DFT results

Calculations on NaLaOsH6 [F-43m] with DFT (PBEsol) yield a lowest ω_opt(Γ) (< 0 if imaginary) of 137.7 cm⁻¹, a one-third of the trace of the high-frequency dielectric tensor of 5.460, a directionally averaged long-wavelength refractive index of 2.337 and a refractive index difference ne − no of 0.000.

With DFT (PBEsol), we obtain for CdInAlSe3Te [P1] ([100] axis strained uniaxially by +3.6%) a lowest ω_opt(Γ) (< 0 if imaginary) of 53.61 cm⁻¹.

Calculations on Pb4SnSTe4 [R3m] with PET-OMAD-S (machine-learned potential) yield a lowest ω_opt(Γ) (< 0 if imaginary) of 30.86 cm⁻¹, a lattice thermal conductivity (κxx + κyy + κzz)/3 at 300 K of 1.059 W m⁻¹ K⁻¹, a lattice thermal conductivity κ⊥ (normal to c) at 300 K of 0.998 W m⁻¹ K⁻¹, a κL,c(300 K) of 1.180 W m⁻¹ K⁻¹ and a direction-averaged lattice contribution to the thermal conductivity at 300 K with every element isotopically pure of 1.060 W m⁻¹ K⁻¹.

Calculations on MgLu2GeO6 [R3] ((0001)-plane biaxial strain: -2.4%) with r2SCAN meta-GGA yield a lowest ω_opt(Γ) (< 0 if imaginary) of 131.4 cm⁻¹, a one-third of the trace of the high-frequency dielectric tensor of 3.820, a directionally averaged long-wavelength refractive index of 1.954 and a refractive index difference ne − no of -0.026.

With r2SCAN meta-GGA, we obtain for La2S2Te [Immm] a lowest ω_opt(Γ) (< 0 if imaginary) of 32.30 cm⁻¹.

Calculations on sulfuryl azide fluoride [Cc] with rVV10 yield a lowest ω_opt(Γ) (< 0 if imaginary) of 49.44 cm⁻¹.

Measurements on ZnSiN2 (Pna21) find a refractive index of 2.205 (film, at 676.4 nm, along c, TE max guided mode, assumed to be n_z). With DFT (PBEsol), we obtain for zinc silicon nitride [R-3m] a lowest ω_opt(Γ) (< 0 if imaginary) of 94.47 cm⁻¹, a one-third of the trace of the high-frequency dielectric tensor of 6.739, a lattice thermal conductivity (κxx + κyy + κzz)/3 at 300 K of 12.55 W m⁻¹ K⁻¹, a lattice thermal conductivity κ⊥ (normal to c) at 300 K of 16.15 W m⁻¹ K⁻¹, a direction-averaged lattice contribution to the thermal conductivity at 300 K with every element isotopically pure of 12.82 W m⁻¹ K⁻¹ and a directionally averaged long-wavelength refractive index of 2.596.

Calculations on TiSe2 [Pbcn] (-2.4% biaxial strain in the (001) plane, other dimensions held) with GFN1-xTB (tight binding) (remark: doubtful: it relaxed to a cell whose proportions differ from the given one's by over 8%) yield a lowest ω_opt(Γ) (< 0 if imaginary) of 68.52 cm⁻¹.

With r2SCAN meta-GGA, we obtain for Mo2RhCo [Pmmm] ([001] axis strained uniaxially by +3.6%) a lowest ω_opt(Γ) (< 0 if imaginary) of 140.6 cm⁻¹.

In the lab, unstrained GeO2 (P42/mnm) shows an electronic permittivity of 4.4 (along c). In the lab, unstrained GeO2 (tetragonal, rutile, P42/mnm) shows a refractive index of 2.05. Calculations on rutile germanium(IV) oxide [P42/mnm] ([110] axis strained uniaxially by +2%) with r2SCAN+D3(BJ) yield a lowest ω_opt(Γ) (< 0 if imaginary) of 168.4 cm⁻¹, a one-third of the trace of the high-frequency dielectric tensor of 4.014 and a directionally averaged long-wavelength refractive index of 2.003.

Calculations on LaY3Sb2Se2 [Pm] (-1.5% biaxial strain in the (100) plane) with PET-OMAD-S (machine-learned potential) yield a lowest ω_opt(Γ) (< 0 if imaginary) of 67.82 cm⁻¹.

Calculations on Ga3AlN3Sb [Amm2] with DFT (PBEsol) yield a lowest ω_opt(Γ) (< 0 if imaginary) of 54.10 cm⁻¹.

With PET-OMAD-S (machine-learned potential), we obtain for lead monosulfide [P21/m] (pressure: 6 GPa) a lowest ω_opt(Γ) (< 0 if imaginary) of 24.61 cm⁻¹.

Calculations on Ba2AuAl7 [P-4m2] with DFT (PBEsol) yield a lowest ω_opt(Γ) (< 0 if imaginary) of 28.90 cm⁻¹, an e-ph resistivity at 300 K (I ∥ c) of 88.92 μΩ cm, an electron-phonon coupling strength λ of 0.434 and a mean free path of electrons at 300 K of 6.093 nm.

With DFT (PBEsol), we obtain for In2AlGaS4 [I-42m] a lowest ω_opt(Γ) (< 0 if imaginary) of 45.01 cm⁻¹.

Calculations on L12 NbRu3 (uniaxially strained by +2% along [001], zero transverse strain) with r2SCAN meta-GGA yield a lowest ω_opt(Γ) (< 0 if imaginary) of 123.9 cm⁻¹.